Simulation summary

Crystal & Symmetry & Case & Theory & Remark & Result & measured \\
\hline
Be2CdZn2S5 & #160 & (11-20) biaxial strain, ε = +3% & MACE-MPA-0 (machine-learned potential) & - & lowest zone-centre optic mode frequency (negative when imaginary) 42.89 cm^-1 & - \\
Hg4STeSe2 & #8 & - & Stillinger-Weber (force field) & - & K0 52 GPa & - \\
V6WO12 & #148 & - & HSE06 & - & total magnetic moment per atom 0.63 μB per atom & - \\
KSeAsS & #9 & - & RPA@r2SCAN & doubtful: it includes the strain energy of another functional's geometry & E_f -0.78 eV/atom & - \\
Sc2Ni2Ge & #71 & (010) biaxial strain, ε = +1% & PET-OMAD-S (machine-learned potential) & - & mean atomic volume 15.5 Å³ per atom & - \\
L21 Co2FeSi & - & - & LDA & - & mean atomic volume 10.3 Å³ per atom & - \\
BeCdSn2As4 & #82 & - & LDA & - & E_f -0.11 eV/atom & - \\
SrRuP & #129 & - & r2SCAN & - & density of electronic states g(E) within roughly 0.2 eV on either side of the Fermi level 0.522 states/eV per atom; orientationally averaged unscreened plasma frequency 2.723 eV; free-carrier plasma energy in the ab plane 3.063 eV; Drude plasma frequency for light polarized along c 1.865 eV; direction-averaged ρλ 25.49 10⁻¹⁶ Ω m²; (ρλ)_ab 20.17 10⁻¹⁶ Ω m² & - \\
Zn2PN3 & #36 & +1% axial strain in the [100] direction & DD-RSH-CAM & - & calculated E_gap 4.89 eV & unstrained Zn2PN3 (Cmc21): band gap = 4.2 eV (powder, N K-edge X-ray emission and absorption spectroscopy) \\
KMg4Bi3 & #166 & - & HSE06 & - & E_f -0.43 eV/atom & - \\
SrCaCl4 & Cmmm & - & evGW@r2SCAN & - & calculated smallest direct gap 9.476 eV & - \\
RbKLi2Se2 & #99 & (110) biaxial strain, ε = +3% & r2SCAN & - & static dielectric constant κ 8.9 & - \\
CaTaIr2Al & #119 & - & SOGGA11 & - & density of electronic states g(E) within roughly 0.2 eV on either side of the Fermi level 0.679 states/eV per atom & - \\
Au3CuAg2 & #12 & -1.5% axial strain in the [010] direction & r2SCAN & - & lowest zone-centre optic mode frequency (negative when imaginary) 62.21 cm^-1 & - \\
HfZrGe & #129 & - & PBEsol & - & E_f -0.68 eV/atom & - \\
BiIn3Se6 & #6 & - & r2SCAN+D3(BJ)+SOC & doubtful & hole effective mass (harmonic mean over directions) 0.564 mₑ & - \\
L12 CrPt3 & Pm-3m & - & HSEsol & - & total magnetic moment per atom 0.81 μB per atom & saturation moment per atom = 0.63 μB (spontaneous magnetization) \\
Na2SnO3 & C2/c & - & r2SCAN+D3(BJ) & - & mean atomic volume 14.4 Å³ per atom & - \\
Y2Ir2Ag & #71 & - & HSE06 & - & density of electronic states g(E) within roughly 0.2 eV on either side of the Fermi level 0.413 states/eV per atom & - \\
Cu3Ag & #187 & - & TM & doubtful: the cell isn't fully relaxed & E_f 0.12 eV/atom & - \\
In6N4PAs & #156 & - & r2SCAN & - & crystallographic density Dx 6.228 g/cm3; mean nearest-neighbour distance 2.248 Å; lattice parameter a 3.751 Å; cell length c 18.62 Å & - \\
Hg2Zn3SSe4 & #160 & - & SCAN+rVV10 & doubtful: it includes the strain energy of another functional's geometry & E_f -0.52 eV/atom & - \\
MgZn2In2O6 & #160 & - & HSE06 & - & calculated E_gap 2.25 eV & - \\
BePb2SnTe4 & #10 & - & r2SCAN & - & density of electronic states g(E) within roughly 0.2 eV on either side of the Fermi level 0.061 states/eV per atom & - \\